rock-salt InP (space group Fm-3m), (110) surface, 9.7 Å film by rSCAN → E_vac − EF 4.8 eV [experimental value: InP (F-43m): work function 4.65 eV ((110) face)]